DFT results

formula  symmetry  case  method  remark  top zone-centre optical mode [cm-1]  observed
Mg₃Pb₃Se₅Te  P3m1  -  PET-OMAD-S (machine-learned potential)  without LO-TO splitting  289  -
TaMoVCrC2  P4mm  -  DFT (PBEsol)  without LO-TO splitting  716  -
RhAgCu4  F-43m  -  HISS  without LO-TO splitting  352  -
Co₂Fe  C2/c  -1.2% uniaxial strain parallel to [010]  EAM (force field)  without LO-TO splitting  310  -
Be₂Zn₃S₂Se₃  R3m  -  DFT (PBEsol)  without LO-TO splitting  586  -
SrCa₃Te₂S₂  Cmmm  +1.5% biaxial strain parallel to (001), zero out-of-plane strain  DFT (r2SCAN)  without LO-TO splitting  255  -
Cd2HgZnSe3S  Pmm2  -  DFT (r2SCAN)  without LO-TO splitting  265  -
V₄MoC₄  I4/m  -  DFT (r2SCAN)  without LO-TO splitting  735  -
SnGe₃Se₃Te  Pm  -2.4% biaxial strain parallel to (001), zero out-of-plane strain  rVV10  without LO-TO splitting  205  -
Si4GeSn3  Pmm2  at 2 GPa  GFN1-xTB (tight binding)  without LO-TO splitting  500  -
CdNbPt₂  P4/mmm  -  DFT (LDA)  without LO-TO splitting  236  -
Zr₃SSe₅  P3m1  +2% biaxial strain parallel to (0001), zero out-of-plane strain  HSE06+D3(BJ)  without LO-TO splitting  318  -
BiInS₃  P2₁/m  -  DFT (PBEsol)  without LO-TO splitting  297  -
InGaSSe₂  Cc  -1.5% biaxial strain parallel to (010), zero out-of-plane strain  DFT (PBEsol)  without LO-TO splitting  372  -
Ba10LaEu  I4/mmm  -  DFT (PBEsol)  without LO-TO splitting  81  -
ceria (CeO₂)  Fm3̄m  biaxial ε_∥ = -3%, (110) plane  DFT (r2SCAN)  without LO-TO splitting  490  unstrained CeO2 (cubic fluorite, Fm-3m): highest zone-centre phonon = 464 cm⁻¹ (ceramic, 300 K, Raman scattering)